DFT results

r2SCAN run on SrGe(AsO4)2 (space group C2/m) finished: elastic stiffness constant C44 = 54.8 GPa, elastic stiffness constant C55 = 48.1 GPa, elastic stiffness constant C66 = 52.1 GPa, elastic stiffness constant C15 = -21.6 GPa, elastic stiffness constant C25 = -16.7 GPa, elastic stiffness constant C35 = -16.3 GPa
r2SCAN run on rhombohedral Zn15Co2Y2 (space group R-3m, No. 166) finished: average Bader volume per Y atom = 16.3 Å³, average Bader volume per Co atom = 14.2 Å³, average Bader volume per Zn atom = 15.0 Å³
r2SCAN run on monoclinic TaRa2Li3N4 (space group C2/c, No. 15) finished: cell volume per atom = 16 A^3/atom
r2SCAN run on monoclinic AlGa2Sr3 (space group P2_1/c, No. 14) finished: Sr 4d projected DOS at the Fermi level (states/eV per Sr atom) = 0.50, Ga 4s projected DOS at the Fermi level (states/eV per Ga atom) = 0.038, Ga 4p projected DOS at the Fermi level (states/eV per Ga atom) = 0.37, Al 3p projected DOS at the Fermi level (states/eV per Al atom) = 0.40
r²SCAN+U run on tetragonal TiCrBiO6 (space group P4_2nm, No. 102) finished: energy above hull (E_hull) = 96 meV per atom, crystallographic density Dx = 6.58 g cm⁻³, formation enthalpy with spin-orbit coupling = -2.084 eV atom⁻¹
r2SCAN run on Fe2Ni9Ga (space group P4/mmm) finished: width of the hyperbolic region = 0.00 eV, ⟨ε2^inter⟩ (800–2500 nm) = 46
r2SCAN run on orthorhombic GaAuPd2 (space group Fmmm, No. 69) finished: ρλ along the worst axis = 48.8 ×10⁻¹⁶ Ω m²
r2SCAN run on π-GdBO3 (space group C2/c, No. 15) finished: dE_g/dP = 32.0 meV/GPa, theoretical derivative of the band gap with respect to ln V = -5.40 eV, theoretical logarithmic volume derivative of the minimum direct bandgap = -5.55 eV, fractional change in magnetic moment per fractional change in volume = 0.02, bulk modulus (K) = 169 GPa [measured: GdBO3 (monoclinic pseudo-vaterite, C2/c): bulk modulus 170 GPa (nanostructure, 300 K, synchrotron powder XRD in diamond anvil cell)]
r2SCAN run on tetragonal PdRhAs (space group P4/nmm, No. 129) finished: distance between the nearest palladium and arsenic atoms = 2.39 angstrom, distance between the nearest rhodium and arsenic atoms = 2.44 angstrom
r2SCAN run on tetragonal Ga8PtLa2 (space group P4/mmm, No. 123) finished: bulk modulus K = 76 GPa
r2SCAN run on SrTaRh2 (space group P4/mmm) finished: reflectance at a wavelength of 450 nm = 48 %, reflectance at a wavelength of 550 nm = 48 %, reflectance at a wavelength of 633 nm = 46 %, reflectance at a wavelength of 650 nm = 46 %
r2SCAN run on orthorhombic Co5Mg2Ge4 (space group Fmmm, No. 69) finished: net magnetic moment μ = 0.1 Bohr magnetons per atom